the study of adsorption in HSE06+D4 (starting from r²SCAN's structures) run on (010) MoAlB MAB phase surface (Cmcm) finished: adsorption energy of H by HSE06+D4 = -0.76 eV, adsorption energy of S by HSE06+D4 = -2.53 eV, adsorption energy of H less that of S by HSE06+D4 = 1.77 eV
r²SCAN+rVV10 run on (010) columbite magnesium metaniobate surface finished: surface energy = 1.2 J/m²
r²SCAN+rVV10 run on Sr2Rh2Sb (C2/c) finished: net magnetic moment = 0.0 μB per atom
HSE06 run on ScTeSe (Cmcm) finished: computed band gap = 0.0 eV
r²SCAN run on AgAlSi3O8 (P-1), (10-1) surface finished: surface energy = 1.2 J/m²
r²SCAN run on inverse Heusler Fe2CoSi (F-43m) finished: bulk modulus = 218 GPa
r²SCAN run on Fe3Sn (Pm-3m) finished: largest atomic moment = 2.81 μB, magnetisation = 1.65 T, size of the spin polarisation at Fermi level = 14 % [measured: Fe3Sn (P63/mmc): ordered moment = 2.27 μB (single crystal, for Fe, 2 K, SQUID saturation magnetisation per Fe), saturation magnetisation = 1.48 T (300 K)]
r²SCAN run on BiSc6S3 (P2_1/m) finished: formation energy = -1.4 eV per atom